Calculated properties

crystal & space group & case & measured & functional & volume [Å³ per atom] \\
\hline
NaFePb2O6 & R3 & - & - & DFT-HSE06 & 13 \\
TiTaVC2 & C2 & - & - & optB88-vdW & 12 \\
In6NP4As & R3 & (0001) biaxial strain, ε = +1% & - & DFT-PBEsol & 24 \\
Mg2ZnAs2 & P3m1 & (0001) biaxial strain, ε = -1.5% & - & DFT (LDA) & 19 \\
WRuCoNi & Pmmm & (001) biaxial strain, ε = +1% & - & PET-OMat-S (machine-learned potential) & 13 \\
NaSrIrH6 & P3m1 & - & - & PET-MAD-S 1.6 (machine-learned potential) & 11 \\
MgMoNi2C & P4/mmm & - & - & PET-OMat-S (machine-learned potential) & 12 \\
PdGe & P2_13 & pressure: 10 GPa & PdGe (Pnma) at ambient pressure: volume 15.75 Å³/atom (diffraction) & PET-OMAD-S (machine-learned potential) & 14 \\
MgSc3N & Pm-3m & - & - & PET-OMat-S (machine-learned potential) & 19 \\
L12 TiCo3 & Pm-3m & (001) biaxial strain, ε = +1.5% & unstrained TiCo3 (Pm-3m): volume 11.38 Å³/atom (diffraction) & SOGGA & 11 \\
Sr2ZnAl7 & P-4m2 & - & - & DFT (LDA) & 21 \\
TiPtCuZn & I-4m2 & - & - & DFT-PBEsol & 14 \\
Pd2Au7 & P-31m & - & - & DFT-PBEsol & 16 \\
Sc3In2YN6 & Amm2 & - & - & SevenNet-l3i5 (machine-learned potential) & 13 \\
Li2BaSrP2 & Imm2 & - & - & PET-OMAD-S (machine-learned potential) & 23 \\
AcSCl & F-43m & (111) biaxial strain, ε = +1% & - & BEEF-vdW & 30 \\
NbPt4 & I4/m & - & - & DFT-r2SCAN & 16 \\
InAl2N2P & Cm & - & - & DFT-r2SCAN & 15 \\
GaY2BP4 & Pm & - & - & DFT-HSE06 & 19 \\
InAlN2 & Pmm2 & - & - & PET-MAD-S 1.6 (machine-learned potential) & 13 \\
Y2ScAlO6 & R-3 & - & - & DFT-r2SCAN & 11 \\
Bi2TeO6 & Ccce & - & - & MACE-MPA-0 (machine-learned potential) & 15 \\
K2NiF4-type Ca2SiO4 & - & (100) biaxial strain, ε = +1% & unstrained Ca2SiO4 (P21/c): volume 12.24 Å³/atom (diffraction) & DFT-r2SCAN & 11 \\
Zn4SSe3 & I-42m & [001] axis strained uniaxially by -1% & - & DFT-r2SCAN & 22 \\
inverse Heusler Fe2CoSi & - & (001) biaxial strain, ε = +1.5% & - & DFT-HSE06 & 11 \\
ilmenite-type ZnSiO3 & R-3 & - & ZnSiO3 (C2/c): volume 11.05 Å³/atom (diffraction) & PET-OMAD-S (machine-learned potential) & 9 \\
BaCaMg & I4mm & (110) biaxial strain, ε = +2% & - & MS1 & 44 \\
Ca2PdIn & P4/mmm & - & - & OFR2 & 24 \\
LiAgSe & Cmme & - & - & DFT-HSE06 & 22 \\
ZnPtSb & F-43m & - & - & rSCAN & 20 \\
InGaPSb & P3m1 & - & - & WC & 27 \\
hcp V & P63/mmc & - & V (Im-3m): volume 13.86 Å³/atom (diffraction) & SCAN & 13 \\